DFT results

Task: estimate the PBEsol result for TiO2 anatase ((001) film at -3% biaxial strain, space group I41/amd, the ideal anatase cell's axes a ≤ b) (remark: not checked against measurements).
Answer: cell length a 3.657 Å, b-axis lattice constant 3.657 Å, c 10.039 Å and V_cell/Z 33.56 Å3

Q: What does r2SCAN give for Y3Tl5 (space group Cmcm) (axes b < a < c)?
A: The a-axis length is 10.029 Å, the b lattice parameter is 8.129 Å and the c is 10.472 Å.

Q: What does r2SCAN give for Sc-doped wurtzite GaN with Sc on 33.3% of cation sites ((0001) film at -1% biaxial strain, one quasi-random Ga32Sc16N48 cell) (remark: not checked against measurements)?
A: The a-axis lattice parameter is 3.271 Å and the lattice parameter c is 5.260 Å.

Task: estimate the r2SCAN result for a random hcp Ru0.833Ir0.167 alloy.
Answer: a-axis lattice constant 2.711 Å, lattice constant c 4.279 Å, Ir-Ir bond length (average) 2.700 Å, mean Ir-Ru bond distance 2.686 Å and Ru-Ru bond length (average) 2.678 Å

Experimentally, LuB2 (P6/mmm) has a = 3.244, c = 3.706 Å (diffraction).
Q: What does r2SCAN give for AlB2-type lutetium diboride?
A: The a-axis length is 3.230 Å and the c is 3.690 Å.

Task: estimate the r2SCAN+rVV10 result for a MgO/CaO superlattice (rock salt, (110) orientation) (3 and 1 cation planes in turn, stress-free, space group Pmmm, pseudocubic axes a ≤ b) (remark: not checked against measurements).
Answer: cell length a 4.343 Å, b-axis lattice constant 4.343 Å, c 4.407 Å, V_cell/Z 20.78 Å3 and max. cell-angle deviation from 90° 0.6 degrees

In experiments on Cu2Cd (P63/mmc), a = 4.96, c = 7.98 Å (C14).
Q: What does RPBE give for Cu2Cd Laves phase (space group P6_3/mmc)?
A: The a-axis length is 5.115 Å and the c is 8.2174 Å.

As measured, YS (Fm-3m) has a = 5.466 Å.
Q: What does PBEsol give for NaCl-type yttrium monosulfide?
A: The a-axis length is 5.4598 Å.

Q: What does r2SCAN give for ZrO2:Y (Pca2₁, 12.5% cation-site substitution, 3.12% of O sites vacant for charge balance) ((111) film at 0% biaxial strain, one quasi-random Zr28Y4O62 cell) (remark: not checked against measurements; a more distorted form of the stress-free polar phase is lower)?
A: The a-axis lattice parameter is 5.294 Å, the b lattice parameter is 5.118 Å and the lattice parameter c is 5.173 Å.

Q: What does r2SCAN give for HP-LaPdSn?
A: The a-axis length is 7.699 Å and the c is 4.216 Å.

Q: What does r2SCAN+rVV10 give for cation–anion codoped Pca2₁ ZrO2 (Sc on 12.5% of cation sites, F on 6.25% of anion sites) (stress-free, one quasi-random Zr28Sc4O60F4 cell) (remark: not checked against measurements)?
A: The a-axis lattice parameter is 5.262 Å, the b lattice parameter is 5.055 Å and the lattice parameter c is 5.091 Å.

Q: What does PBEsol give for polar orthorhombic (Pca21) ZrO2 with Y on 6.25% of the cation sites and compensating vacancies on 1.56% of the O sites ((001) film at 0% biaxial strain, one quasi-random Zr30Y2O63 cell) (remark: not checked against measurements)?
A: The a-axis lattice parameter is 5.265 Å, the b lattice parameter is 5.066 Å and the lattice parameter c is 5.099 Å.

Q: What does PBEsol give for rock salt GaN with Zn on 4.17% of the cation sites and O on 4.17% of the anion sites (stress-free, one quasi-random Ga46Zn2N46O2 cell) (remark: not checked against measurements)?
A: The a-axis lattice parameter is 4.224 Å.

Task: estimate the PBEsol result for wurtzite GaN co-doped with Mg (25% of cation sites) and Ge (25% of cation sites) (stress-free, one quasi-random Ga24Mg12Ge12N48 cell) (remark: not checked against measurements).
Answer: a-axis lattice parameter 3.217 Å and lattice parameter c 5.195 Å

Task: estimate the LDA result for rutile TiO2 with 1 Mg for Ti and 1 O vacancy in 8 formula units (lowest arrangement found, (110) film clamped to the lattice of SnO2, space group P1, the ideal rutile cell's axes a ≤ b) (remark: not checked against measurements; for one orientation of the dopants).
Answer: cell length a 4.543 Å, b-axis lattice constant 4.565 Å, c 3.192 Å, V_cell/Z 33.06 Å3 and max. cell-angle deviation from 90° 2.8 degrees

Q: What does r2SCAN+rVV10 give for ZrO2:Ba (Pca2₁, 3.12% cation-site substitution, 1.56% of O sites vacant for charge balance) ((001) film at -2% biaxial strain, one quasi-random Zr31BaO63 cell) (remark: not checked against measurements)?
A: The a-axis lattice parameter is 5.186 Å, the b lattice parameter is 4.961 Å and the lattice parameter c is 5.178 Å.

Q: What does r2SCAN give for SrNi3Ge2 (space group P63/mmc)?
A: The a-axis length is 4.015 Å and the c is 14.249 Å.

Q: What does PBEsol give for rutile TiO2 ((001) film strained 50% of the way to the lattice of RuO2, space group P42/mnm, the ideal rutile cell's axes a ≤ b) (remark: not checked against measurements)?
A: The cell length a is 4.530 Å, the b-axis lattice constant is 4.530 Å, the c is 2.966 Å and the V_cell/Z is 30.43 Å3.

Q: What does LDA give for Ga-doped wurtzite Al0.75Sc0.25N with Ga on 8.33% of cation sites ((0001) film at 0% biaxial strain, one quasi-random Al32Sc12Ga4N48 cell) (remark: not checked against measurements)?
A: The a-axis lattice parameter is 3.204 Å and the lattice parameter c is 4.973 Å.

Task: estimate the PBEsol result for wurtzite AlN with Ca on 8.33% of the cation sites and Ta on 4.17% of the cation sites (stress-free, one quasi-random Al42Ca4Ta2N48 cell) (remark: not checked against measurements).
Answer: a-axis lattice parameter 3.185 Å and lattice parameter c 5.037 Å

Q: What does r2SCAN give for cation-anion co-doped bulk Al0.75Sc0.25N in the graphite-like hexagonal phase (sheets held planar, Zn replacing 2.08% of cations and O replacing 2.08% of anions) (stress-free, one quasi-random Al35Sc12ZnN47O cell) (remark: not checked against measurements)?
A: The a-axis lattice parameter is 3.400 Å and the lattice parameter c is 4.263 Å.

Task: estimate the LDA result for HfO2:Ca (Pca2₁, 3.12% cation-site substitution, 1.56% of O sites vacant for charge balance) ((001) film at -1% biaxial strain, one quasi-random Hf31CaO63 cell) (remark: not checked against measurements).
Answer: a-axis lattice parameter 5.133 Å, b lattice parameter 4.931 Å and lattice parameter c 5.052 Å

Task: estimate the LDA result for layered hexagonal (held flat) GaN with Hf on 12.5% of the cation sites and compensating vacancies on 4.17% of the cation sites (stress-free, one quasi-random Ga40Hf6N48 cell) (remark: not checked against measurements).
Answer: a-axis lattice parameter 3.329 Å and lattice parameter c 4.650 Å

Q: What does LDA give for perovskite-phase SrTiO3 with La occupying 1 of the Sr sites and Al occupying 1 of the Ti sites in 4 formula units (lowest arrangement found, stress-free, space group P2, pseudocubic axes a ≤ b ≤ c) (remark: not checked against measurements)?
A: The cell length a is 3.809 Å, the b-axis lattice constant is 3.810 Å, the c is 3.858 Å, the V_cell/Z is 55.98 Å3, the mean metal–anion–metal bridging angle between octahedra is 171.1 degrees and the max. cell-angle deviation from 90° is 0.1 degrees.

As measured, CoSi2 (cubic, Fm-3m) at ambient pressure has a = 5.364 Å.
Q: What does r2SCAN give for CoSi2 (cobalt disilicide) (space group Fm-3m) (fluorite-type structure, under a constant hydrostatic pressure of 4 GPa)?
A: The a-axis length is 5.279 Å.

Q: What does r2SCAN+rVV10 give for oxygen-deficient B-doped rutile TiO2 (2 Ti-site B and 1 O vacancy in 8 f.u.) (lowest arrangement found, stress-free, space group P1, the ideal rutile cell's axes a ≤ b) (remark: not checked against measurements; the rutile cell is probably only metastable)?
A: The cell length a is 4.576 Å, the b-axis lattice constant is 4.646 Å, the c is 2.933 Å, the V_cell/Z is 31.17 Å3 and the max. cell-angle deviation from 90° is 0.8 degrees.

Task: estimate the PBEsol result for zinc blende GaN with Mg on 6.25% of the cation sites and compensating vacancies on 2.08% of the N sites (stress-free, one quasi-random Ga45Mg3N47 cell) (remark: not checked against measurements).
Answer: a-axis lattice parameter 4.519 Å

Q: What does LDA give for layered hexagonal phase of Al0.75Sc0.25N with a lutetium cation fraction of 12.5%, constrained to stay flat (stress-free, one quasi-random Al30Sc12Lu6N48 cell) (remark: not checked against measurements)?
A: The a-axis lattice parameter is 3.447 Å and the lattice parameter c is 4.290 Å.

Task: estimate the r2SCAN result for rock salt Ga0.75Sc0.25N with Gd on 2.08% of the cation sites (stress-free, one quasi-random Ga35Sc12GdN48 cell) (remark: not checked against measurements).
Answer: a-axis lattice parameter 4.320 Å

Q: What does r2SCAN give for Y3Rh2Si3 (space group Cmcm) (axes a < b < c)?
A: The a-axis length is 4.177 Å, the b lattice parameter is 10.653 Å and the c is 13.750 Å.

Task: estimate the r2SCAN+rVV10 result for Li-doped wurtzite Zn0.67Mg0.33O with 8.33% cation substitution and compensating O vacancies on 4.17% of O sites (stress-free, one quasi-random Zn28Mg16Li4O46 cell) (remark: not checked against measurements).
Answer: a-axis lattice parameter 3.251 Å and lattice parameter c 5.142 Å

Task: estimate the r2SCAN result for ZnO in the NaCl (B1) structure containing 33.3% calcium on the metal sites (stress-free, one quasi-random Zn32Ca16O48 cell) (remark: not checked against measurements).
Answer: a-axis lattice parameter 4.459 Å